Q: What does DFT-PBEsol give for CsVI3(10-10) in P6_3/mmc (6.9 Å thick film) (remark: not the ground state)?
A: The maximum site-projected spin moment is 2.695 μ_B.

Q: What does EV93 give for a (0 1 0)-oriented surface of DyTaO4 (dysprosium tantalate) in P2/c (5.4 Å thick film) (remark: not the ground state)?
A: The maximum site-projected spin moment is 4.831 μ_B.

Task: estimate the hybrid DFT (HSE06) result for Cs8In4SeCl19 in I4/mmm.
Answer: maximum site-projected spin moment 0.643 μ_B

Task: estimate the DFT (r2SCAN) result for Ba2LaRuO6 in P-1 (remark: not the ground state; doubtful: differences from other cells or methods may come from unequal k-meshes, smearings or other settings).
Answer: maximum site-projected spin moment 1.819 μ_B
Experimentally, it has an ordered moment of 1.96 μB (powder, for Ru, neutron diffraction).

Task: estimate the r2SCAN+D3(BJ) result for a neutral Te vacancy (site 2 of 4) in HfZr2VTe8 in P2/m (24-atom cell).
Answer: maximum site-projected spin moment 1.993 μ_B

Task: estimate the hybrid DFT (HSE06) result for BaSrRu2Te2O12 in C2.
Answer: maximum site-projected spin moment 1.323 μ_B and SrRuTeO6–BaRuTeO6 mixing energy (P312 endmembers as reference) 6.669 meV per atom

Q: What does hybrid DFT (HSE06) give for the (110) surface of Cs2MnCl6 in Fm-3m (7.2 Å film)?
A: The maximum site-projected spin moment is 3.235 μ_B.

Task: estimate the DFT-PBEsol result for H2Cu3O2F4 in P2_1/c (remark: not the ground state).
Answer: maximum site-projected spin moment 0.699 μ_B

Q: What does hybrid DFT (HSE06) give for Cs4CrS4 in I-42m?
A: The maximum site-projected spin moment is 2.205 μ_B.

Task: estimate the HSE12s result for a two-dimensional crystal of NpO2F2 (neptunyl(VI) fluoride) in R-3m (thickness 1 layer).
Answer: maximum site-projected spin moment 1.140 μ_B

Task: estimate the WC result for Rb2CrF5 in P4/mmm.
Answer: maximum site-projected spin moment 2.681 μ_B

Task: estimate the hybrid DFT (HSE06) result for a substitutional P impurity at the Te site (PTe) (next to 6 Ca) in SrCa2Te3 in P-3m1 (with 16.7% phosphorus) (remark: doubtful: differences from other cells or methods may come from unequal k-meshes, smearings or other settings).
Answer: maximum site-projected spin moment 0.621 μ_B

Task: estimate the mBEEF result for Ca4IrO6 in R-3c.
Answer: maximum site-projected spin moment 0.598 μ_B
Measurements on Ca4IrO6 (R-3c) find an ordered moment of 0.42 μB (for Ir, 4 K, neutron powder diffraction).

Task: estimate the hybrid DFT (HSE06) result for a substitutional Cr impurity at the Ti site (CrTi) in LiNbO3-type magnesium metatitanate in R3c (site fraction 1/8) (remark: doubtful: differences from other cells or methods may come from unequal k-meshes, smearings or other settings).
Answer: maximum site-projected spin moment 1.753 μ_B

Task: estimate the DFT (r2SCAN) result for a substitutional Ga impurity at the Sn site (GaSn) in HfSnO4 in P-42_1m (site fraction 1/4).
Answer: maximum site-projected spin moment 0.141 μ_B

Q: What does DFT (r2SCAN) give for fluorite neptunium(IV) oxide(1 1 0) (9.4 Å thick film)?
A: The maximum site-projected spin moment is 3.044 μ_B.

Task: estimate the DFT (r2SCAN) result for NbSb13Te21 in R3.
Answer: maximum site-projected spin moment 1.538 μ_B

Q: What does DFT (r2SCAN) give for a substitutional N impurity at the O site (NO) in SrRuOsO6 in P312 (with 16.7% nitrogen) (remark: doubtful)?
A: The maximum site-projected spin moment is 1.149 μ_B.

Q: What does LDA+U give for VOBr2 (vanadyl dibromide) in Immm?
A: The maximum site-projected spin moment is 1.136 μ_B.

Task: estimate the BEEF-vdW result for Mn2CoAl in F-43m (remark: doubtful: the moment doesn't fit the electron count, so bands are partly filled on this k-mesh).
Answer: maximum site-projected spin moment 3.145 μ_B

Q: What does HSEsol give for Rb2VF2Cl4 in C2/m?
A: The maximum site-projected spin moment is 0.810 μ_B.

Q: What does DFT-PBEsol give for Sc7NiBr12 in R-3 (remark: doubtful: the moment doesn't fit the electron count, so bands are partly filled on this k-mesh)?
A: The maximum site-projected spin moment is 0.388 μ_B.

Task: estimate the hybrid DFT (HSE06) result for LiUN2(0 0 1) in I4_1/amd (5.5 Å thick film).
Answer: maximum site-projected spin moment 0.878 μ_B

Task: estimate the DFT-PBEsol result for KCeSiS4 in P2_1.
Answer: maximum site-projected spin moment 0.955 μ_B

Task: estimate the HISS result for La2Cu9Mn3P7 in P-6 (remark: not the ground state).
Answer: maximum site-projected spin moment 4.437 μ_B

Q: What does TM give for Fe4P2O11 in P-1 (remark: not the ground state)?
A: The maximum site-projected spin moment is 4.064 μ_B.

Task: estimate the DFT-PBEsol result for Lu substituting for Nb in Cu3Nb2O8 in P-1 (1 in 4) (remark: not the ground state).
Answer: maximum site-projected spin moment 0.559 μ_B

Task: estimate the DFT-PBEsol result for Cs3FeBr5 in I4/mcm.
Answer: maximum site-projected spin moment 3.322 μ_B

Task: estimate the r2SCAN+D3(BJ) result for a neutral Ga vacancy (VGa) (site 1 of 8) in Ga8Se3S5 in P1 (periodic cell with 32 atoms).
Answer: maximum site-projected spin moment 0.102 μ_B

Task: estimate the hybrid DFT (HSE06) result for CsYMnBr6(11-20) in P312 (14.0 Å thick film).
Answer: maximum site-projected spin moment 4.671 μ_B

Task: estimate the hybrid DFT (HSE06) result for KOsF6 (potassium hexafluoroosmate(V)) in R-3m.
Answer: maximum site-projected spin moment 1.484 μ_B and median photon energy of the optical transitions 10.98 eV

Task: estimate the DFT (r2SCAN) result for SrLa2RuO6 in R-3.
Answer: maximum site-projected spin moment 1.348 μ_B